Calculated properties

TaSi<sub>2</sub> (space group P6/mmm) by DFT (PBEsol) => formation energy -0.08 eV per atom [observed: TaSi2 (C40, P6222): formation enthalpy -28 kcal/mol]
Na3Cl2Br (space group P-6m2), -3% biaxial strain in the (0001) plane by DFT (PBEsol) (remark: without LO-TO splitting) => highest zone-center phonon frequency 253 cm⁻¹
ordered GaP<sub>0.75</sub>As<sub>0.25</sub> (space group P-4m2), (001)-plane biaxial strain: -2.4% by DFT-LDA => strain normal to the (001) plane 2.120 %
ordered SrHf<sub>0.5</sub>Ti<sub>0.5</sub>O<sub>3</sub> (space group Amm2), uniaxial strain ∥ [010]: -1.5% by DFT (PBEsol) => lattice constant a 7.945 Å, lattice constant b 5.610 Å, lattice constant c 5.765 Å, density 6.432 g/cm³, mean distance to the nearest neighbour 2.072 Å, shortest distance from Sr to its first shell of neighbours 2.661 Å
BeSiN<sub>2</sub> (space group P-6m2) by DFT-LDA => density of states within about 0.2 eV of the Fermi level 0.116 states/eV per atom
ferroelectric LiTaO3 (space group R3c), started as R3c by DFT (PBE) => energy relative to the C2/c structure -44.53 meV/atom
RbAsF6 (space group R-3) by r2SCAN meta-GGA => density 3.788 g/cm³, mean distance to the nearest neighbour 1.893 Å, lattice constant a 7.461 Å, lattice constant c 7.484 Å, mean distance from the Rb site to its 12 nearest neighbours 3.017 Å [observed: a = 7.497 Å (single crystal, single-crystal X-ray diffraction)]
Heusler FeCo2Ge (space group Fm-3m) by DFT (PBEsol) => net magnetic moment 1.31 μB per atom [observed: saturation moment per atom 1.525 μB (polycrystal, magnetometry)]
Pb<sub>3</sub>Si<sub>5</sub> (space group Amm2), under +2.4% shear between [001] and [010] by DFT-LDA => density of states within about 0.2 eV of the Fermi level 0.261 states/eV per atom
ordered HgS<sub>0.5</sub>Se<sub>0.5</sub> (space group Cm), (010)-plane biaxial strain: +1.6% by Stillinger-Weber (force field) => energy relative to the unstrained cell 3.766 meV/atom, mean in-plane stress, positive in tension 1.411 GPa
CoNiSi<sub>4</sub> (space group R-3m), uniaxial strain ∥ [0001]: +4.5% by DFT (PBE) => lattice constant a 3.763 Å, lattice constant c 19.51 Å, density 4.787 g/cm³, mean distance to the nearest neighbour 2.336 Å, shortest distance from Ni to its first shell of neighbours 2.352 Å, longest distance from Ni to its first shell of neighbours 2.434 Å
ordered Sn<sub>0.2</sub>Si<sub>0.8</sub>C (space group Imm2) by DFT-LDA => hole mass (harmonic mean over directions) 0.592 m_e